DFT results

At the DFT-HSE06 level, an As-on-Se substitution in MgPb2S2Se (I4/mmm) (1 of 5 replaced) (remark: doubtful: the cells may be in different spin or electronic states, so their differences needn't come from the stated change) shows a calculated widest gap near the Fermi level of 1.389 eV. At the DFT-r2SCAN level, neutral interstitial Br in SnBr2 (P6_3/m) (36-atom supercell) shows a calculated widest gap near the Fermi level of 2.247 eV and a calculated gap between filled and empty levels of 0.000 eV. Measurements on undoped SnBr2 (Pnma) find a band gap of 3.4 eV (powder, 300 K, diffuse reflectance). At the DFT-HSE06 level, NiB4O7 (Cmcm) (remark: doubtful) shows a calculated widest gap near the Fermi level of 4.803 eV. At the DFT-HSE06 level, an As-on-Al substitution (site 3 of 3) in Al4CO4 (Cmc2_1) (1 of 16 replaced) shows a calculated widest gap near the Fermi level of 4.427 eV and a calculated gap between filled and empty levels of 4.427 eV. According to TASK, TiS3 (P2_1/m) has a calculated widest gap near the Fermi level of 0.773 eV and a calculated gap between filled and empty levels of 0.773 eV. In experiments on it, the optical gap is 1.07 eV (at an unstated temperature, from the photocurrent's spectrum, on interconnected ribbons). At the DFT-HSE06 level, a sheet of NbW4S5Se5 shows a calculated widest gap near the Fermi level of 1.686 eV and a calculated gap between filled and empty levels of 0.000 eV. At the BEEF-vdW level, Sn3F8 (P2_1/c) shows a calculated widest gap near the Fermi level of 3.424 eV and a calculated gap between filled and empty levels of 3.424 eV. According to DFT-r2SCAN, a neutral Pb vacancy (next to 1 S, 2 Se and 2 Te) in Pb6S4SeTe (Cm) (36-atom cell) has a calculated widest gap near the Fermi level of 0.970 eV and a calculated gap between filled and empty levels of 0.970 eV. According to r2SCAN+rVV10, Se substituting for Te (6-fold site) in Sn2Sb2STe4 (P-3m1) (1 in 16) has a calculated widest gap near the Fermi level of 0.217 eV and a calculated gap between filled and empty levels of 0.217 eV. At the DFT-HSE06 level, a Cd-on-Bi substitution in GeBi2Te4 (R-3m) (1 of 8 replaced) shows a calculated widest gap near the Fermi level of 1.072 eV and a calculated gap between filled and empty levels of 0.000 eV. Experimentally, undoped GeBi2Te4 (R-3m) has an optical gap of 0.23 eV (298 K). At the HSE06+D3(BJ) level, a neutral vacant In site (site 3 of 4) in In4Ga2Se5S (P3m1) (36-atom supercell) shows a calculated widest gap near the Fermi level of 0.352 eV and a calculated gap between filled and empty levels of 0.000 eV. According to DFT-HSE06, a Br-on-I substitution (next to 2 In, 3 Rb and 1 Tl) in Rb2TlInI4 (P2/m) (1 of 16 replaced) has a calculated widest gap near the Fermi level of 3.373 eV and a calculated gap between filled and empty levels of 3.373 eV. According to DFT (LDA), a S-on-N substitution (next to 2 Al and 2 Ga) in YGa2AlN4 (Pmm2) (25% S doping) has a calculated widest gap near the Fermi level of 1.004 eV and a calculated gap between filled and empty levels of 0.000 eV. According to DD-PBE0, Cs2OsO2F4 (I4/mmm) (remark: doubtful) has a calculated widest gap near the Fermi level of 5.691 eV. At the DFT-HSE06 level, SnHgS2 (P-3m1) shows a calculated widest gap near the Fermi level of 0.468 eV and a calculated gap between filled and empty levels of 0.468 eV. According to DFT-HSE06, Rb2UO4 (I4/mmm) has a calculated widest gap near the Fermi level of 3.806 eV and a calculated gap between filled and empty levels of 3.806 eV.